Computed values

InSe in I4/mmm / rVV10 / ΔEf: -0.45 eV atom⁻¹ [experimental value: InSe (R3m): formation enthalpy = -118 kJ/mol (powder, 298 K, standard enthalpy from Barin's thermochemical tables)]
tetragonal CoV4Zn in P4/mmm, No. 123 / rSCAN / DOS near EF (about ±0.2 eV): 1.088 states/eV per atom
trigonal ordered ZrS0.5SeTe0.5 in P3m1, No. 156 / r²SCAN+D3(BJ) / ΔEf: -1.51 eV atom⁻¹
tetragonal Pd2Si4TiV in P4/mmm, No. 123 / DFT (LDA) / calculated energy gap: 0.00 eV
tetragonal InIr2Ti in P4/mmm, No. 123 / PET-OMat-S (machine-learned potential) (remark: without LO-TO splitting) / highest-frequency Γ mode without LO–TO splitting: 215 cm-1
tetragonal CuLa2LiO2Se2 in P-4m2, No. 115 / HSE06+BSE / 589 nm refractive index with excitonic contributions included: 2.660
In3GaP2Sb2 in R3m / SevenNet-0 (machine-learned potential) / bulk modulus: 42 GPa
tetragonal Br4CrLi in I-4, No. 82 / DFT-HSE06 / net magnetic moment μ: 0.00 μB per atom
tetragonal BCu2GaS4 in I-4, No. 82, +1.5% uniaxial strain parallel to [100] / r²SCAN+SOC / calculated lowest direct bandgap: 2.154 eV
CdMg2S2Se in R3m / PET-OMAD-S (machine-learned potential) (remark: without LO-TO splitting) / highest-frequency Γ mode without LO–TO splitting: 330 cm-1
orthorhombic AgAs4Li3Sr4 in Imm2, No. 44 / DFT-r2SCAN / εs: 20.3
monoclinic CaCu2SSe in C2/m, No. 12 / DFT-PBEsol / polycrystalline longitudinal sound velocity: 4.936 km/s / aggregate shear-wave velocity VS: 2.615 km/s / elastic Debye temperature θD: 334.0 K
tetragonal ordered Hf1.5Ti0.5Pd in P4mm, No. 99, under biaxial strain of -0.8% in the (001) plane / MACE-MPA-0 (machine-learned potential) (remark: without LO-TO splitting) / highest-frequency Γ mode without LO–TO splitting: 235 cm-1
monoclinic Cl4F2Rb2Sn in C2/m, No. 12 / r²SCAN+SOC / ΔEf: -2.15 eV atom⁻¹
SrBi2O4 in C2/m / rVV10 / volume: 18.5 A^3/atom
delafossite copper gallium oxide / r²SCAN+D3(BJ)-ATM / calculated energy gap: 1.32 eV [experimental value: band gap = 2.55 eV (powder, optical absorption)]
trigonal tin sesquiselenide (Sn2Se3) in P-3m1, No. 164 / rVV10 / volume: 27.4 A^3/atom
hexagonal GaPtZn in P-62m, No. 189 / DFT-PBEsol / ρ(300 K): 18.0 micro-ohm cm
trigonal H6MgSr2 in P-3m1, No. 164 / PBEsol+D3(BJ) / calculated lowest direct bandgap: 3.002 eV
tetragonal ordered Mg0.2Zn0.8Se in I-4m2, No. 119, under biaxial strain of -1.5% in the (001) plane / DFT-r2SCAN / calculated energy gap: 2.09 eV
rhombohedral I6In2RbY in R3, No. 146 / DFT-r2SCAN / min. optical phonon freq. at Γ (imag. as negative): 25.54 cm-1 / ⟨ε∞⟩: 4.066 / n∞ (orientational average): 2.016
orthorhombic Al2La3 in Immm, No. 71 / DFT-HSE06 / min. optical phonon freq. at Γ (imag. as negative): -42.52 cm-1
WNb3C3 in R3m / DFT-PBEsol / volume: 11.9 A^3/atom
trigonal Al5As3Bi3In in P3m1, No. 156 / DFT-r2SCAN / min. optical phonon freq. at Γ (imag. as negative): 27.39 cm-1 / average κL at room temperature: 15.02 W m⁻¹ K⁻¹ / lattice thermal conductivity perpendicular to the c axis at room temperature: 18.03 W m⁻¹ K⁻¹ / mean κ_lat of the monoisotopic crystal at room temperature: 15.03 W m⁻¹ K⁻¹